Simulation summary

* SrTiO₃ (strontium titanium oxide) (P6₃/mmc, No. 194): DFT-r2SCAN formation energy -3.42 eV atom⁻¹ [measured: SrTiO3 (cubic, Pm-3m): formation enthalpy -1684 kJ/mol]
* CrO₃ (chromic anhydride) (Ama2, No. 40): DFT-r2SCAN cell volume per atom 14.7 Å3/atom [measured: volume 14.71 Å³/atom (diffraction)]